Compound & Symmetry & Functional & Calculated minimum direct band gap [eV] & lab value \\
\hline
AlWO4 & C2/m & HSE & 2.40 & - \\
InSbSe3 & R3m & HSE & 1.06 & InSbSe3 (Pnma): band gap = 0.92 eV (optical measurement) \\